## orthorhombic CsPbCl₃ (Pnma), neutral Cl vacancy (site 1 of 2), 40-atom cell
MVS results
calculated largest spacing between adjacent energy levels near the Fermi level: 1.896 eV
calculated occupied-unoccupied gap: 0.000 eV

## chalcopyrite MgSiP₂ (I4̄2d)
GW (G0W0@r²SCAN) results
calculated largest spacing between adjacent energy levels near the Fermi level: 1.972 eV
calculated occupied-unoccupied gap: 1.972 eV
expt.: band gap = 2.03 eV (chalcopyrite)

## BaScAuTe₃ (barium scandium gold telluride) (Cmcm)
HSE results
calculated largest spacing between adjacent energy levels near the Fermi level: 0.910 eV
calculated occupied-unoccupied gap: 0.910 eV

## LaAuS₂ (lanthanum gold sulfide) (Pc), neutral S vacancy (next to 2 Au), 32-atom cell
evGW0@r²SCAN results
calculated largest spacing between adjacent energy levels near the Fermi level: 3.085 eV
calculated occupied-unoccupied gap: 3.085 eV

## Sc₂Se₃ (scandium selenide) (C2/c), substitutional Ti impurity at the Sc site (site 1 of 2), 1 in 12
HSE results
remark: doubtful
calculated largest spacing between adjacent energy levels near the Fermi level: 1.394 eV
expt.: undoped Sc2Se3 (Fddd): band gap = 2.13 eV

## MgZn5S5Te (P3m1), neutral Zn-on-Mg antisite, 48-atom cell
DD-r²SCANH results
calculated largest spacing between adjacent energy levels near the Fermi level: 1.728 eV
calculated occupied-unoccupied gap: 1.728 eV

## WO₃ (tungsten oxide) (P4̄2₁m), substitutional Pd impurity at the W site, 1 in 8
HSE results
remark: doubtful: the cell isn't fully relaxed
calculated largest spacing between adjacent energy levels near the Fermi level: 1.499 eV
calculated occupied-unoccupied gap: 1.499 eV
total spin moment m_s of the cell: 2 Bohr magnetons
maximum spin magnetic moment on a single atom: 0.826 Bohr magnetons
expt.: undoped WO3 (P21/c): band gap = 2.76 eV

## ZrSSe (P3m1), substitutional Cl impurity at the Se site (site 5 of 5), 1 in 15
r²SCAN+D3(BJ) results
remark: doubtful: the moment doesn't fit the electron count, so bands are partly filled on this k-mesh
calculated largest spacing between adjacent energy levels near the Fermi level: 0.526 eV
calculated occupied-unoccupied gap: 0.000 eV
expt.: undoped ZrSSe (alloy, P-3m1): band gap = 1.32 eV (optical absorption)